{"compound": "monoclinic TaHfTiGe6", "space_group": "P2, No. 3", "system": "pressure: 1.5 GPa", "method": "r2SCAN+rVV10", "density of states within about 0.2 eV of the Fermi energy [states/eV per atom]": 0.281}
{"compound": "B20 CoSi", "system": "under uniaxial strain of +1.2% in the [110] direction", "experimental value": "unstrained CoSi (P213): highest zone-centre phonon 420 cm⁻¹ (single crystal, infrared reflectivity)", "method": "PET-OMat-S (machine-learned potential)", "remark": "without LO-TO splitting", "ω_max(Γ) [cm-1]": 427}
{"compound": "β-MgAgSb", "space_group": "P4/nmm", "system": "+2.25% biaxial strain in the (100) plane, other dimensions held", "experimental value": "unstrained MgAgSb (I-4c2): band gap 0.16 eV (estimate from experiment)", "method": "HSE06", "calculated energy gap [eV]": 0.00}
{"compound": "AgSn", "space_group": "P2/m", "method": "PBEsol+D3(BJ)", "calculated energy gap [eV]": 0.00}
{"compound": "orthorhombic PdTi2Si2", "space_group": "Immm, No. 71", "method": "mBEEF", "enthalpy of formation [eV atom⁻¹]": -0.76}
{"compound": "monoclinic Sn2HfS5Se", "space_group": "Cm, No. 8", "system": "under uniaxial strain of -1.5% in the [001] direction", "method": "GW (G0W0@PBE)", "calculated energy gap [eV]": 1.35}
{"compound": "tetragonal YbK2Cl4", "space_group": "I4/mmm, No. 139", "method": "PET-OMat-S (machine-learned potential)", "stiffness matrix element C11 [GPa]": 48.15, "stiffness matrix element C12 [GPa]": 5.71, "stiffness matrix element C13 [GPa]": 7.96, "stiffness matrix element C33 [GPa]": 28.70, "stiffness matrix element C44 [GPa]": 4.25}
{"compound": "NbAl3", "space_group": "P4/mmm", "method": "r2SCAN", "bulk modulus [GPa]": 115}
{"compound": "hexagonal MgBa2Cl6", "space_group": "P-62m, No. 189", "method": "PBEsol", "enthalpy of formation [eV atom⁻¹]": -2.29}
{"compound": "tetragonal YC2", "system": "under uniaxial strain of -1% in the [110] direction", "method": "CHGNet 0.3.0 (machine-learned potential)", "remark": "without LO-TO splitting", "ω_max(Γ) [cm-1]": 1598}
{"compound": "tetragonal NiW2", "space_group": "I4/mcm, No. 140", "method": "PBEsol", "stiffness matrix element C33 [GPa]": 488.9, "stiffness matrix element C44 [GPa]": 162.4, "Poisson's ratio (Hill)": 0.307, "longitudinal acoustic velocity (polycrystalline average) [km/s]": 5.408, "polycrystalline transverse sound velocity [km/s]": 2.855, "θD^el [K]": 395.5}
{"compound": "orthorhombic MnNb5", "space_group": "Cmmm, No. 65", "method": "HSE06", "bulk modulus [GPa]": 187}
{"compound": "La5YAu4In2", "space_group": "I4mm", "system": "on the lattice of La5YAu4Ag2", "method": "PBEsol", "remark": "doubtful: the average over energy may be far from the value at the Fermi level itself, and can even change the other way", "density of states within about 0.4 eV of the Fermi energy [states/eV per atom]": 0.851}
{"compound": "cubic ordered Rb0.75K0.25H", "space_group": "Pm-3m, No. 221", "method": "PET-OMAD-S (machine-learned potential)", "bulk modulus [GPa]": 10}
{"compound": "γ-CsPbI3", "space_group": "Pnma", "system": "+1% biaxial strain in the (001) plane", "method": "PBEsol", "minimum optical phonon frequency ω_min at the Γ point (imaginary modes negative) [cm-1]": 16.42}
{"compound": "MgZn5Se2Te4", "space_group": "P3m1", "method": "r2SCAN", "harmonic mean of the directional hole effective masses [m0]": 0.320}